{"compound": "trigonal BS", "space_group": "P-3m1", "method": "revM11", "calculated energy gap [eV]": 7.96, "lab value": "BS (rhombohedral layered r-BS, R-3m): band gap = 3.1 eV (powder, 300 K, UV-visible absorption spectroscopy)"}
{"compound": "tetragonal RbLiCdSe2", "space_group": "I-4m2", "method": "HSE06", "calculated energy gap [eV]": 2.51}
{"compound": "cubic Zn2La", "space_group": "Fd-3m", "method": "SCAN", "calculated energy gap [eV]": 0.00}
{"compound": "CoIr3Ge2", "space_group": "P-6m2", "method": "LDA", "calculated energy gap [eV]": 0.00}
{"compound": "hexagonal VCo3", "space_group": "P6_3/mmc", "system": "-3% equibiaxial strain in (10-10)", "method": "PBEsol", "calculated energy gap [eV]": 0.00}
{"compound": "cubic ScTaMoIr", "space_group": "F-43m", "method": "PBEsol+DMFT", "calculated energy gap [eV]": 0.00}
{"compound": "cubic SiO2", "space_group": "Fd-3m", "method": "PBEsol", "calculated energy gap [eV]": 5.43, "lab value": "SiO2 (quartz, P3121): band gap = 9.0 eV (approximate)"}
{"compound": "orthorhombic Ca2ZrSnO6", "space_group": "Pmm2", "system": "cell parameters taken from Pb2ZrSnO6", "method": "GW (G0W0 from PBEsol)", "calculated energy gap [eV]": 4.53}
{"compound": "tetragonal Sc2MnPt9", "space_group": "I4/mmm", "system": "ordered I4/mmm structure with 67% unlike-atom pairs", "method": "PBEsol+DMFT", "remark": "not the ground state", "calculated energy gap [eV]": 0.00}
{"compound": "orthorhombic MnB4", "space_group": "Pnnm", "system": "+1% equibiaxial strain in (100)", "method": "AM05", "calculated energy gap [eV]": 0.00}
{"compound": "orthorhombic Li2SrPH", "space_group": "Cmcm", "method": "HSE06", "calculated energy gap [eV]": 2.17}
{"compound": "TiMoS4", "space_group": "P-6m2", "method": "rev-vdW-DF2", "calculated energy gap [eV]": 0.00}
{"compound": "C14H16N2S6", "space_group": "P-1", "system": "at 4 GPa", "method": "r2SCAN+D3(BJ)", "calculated energy gap [eV]": 1.08}
{"compound": "tetragonal LuCuSn2", "space_group": "P4/nmm", "method": "HISS+SOC", "calculated energy gap [eV]": 0.00}
{"compound": "BaSb7O9", "space_group": "P4/mmm", "method": "HSE06", "calculated energy gap [eV]": 0.00}
{"compound": "orthorhombic Ta2TiVO8", "space_group": "Cmmm", "method": "HSE06", "remark": "doubtful", "calculated energy gap [eV]": 0.79}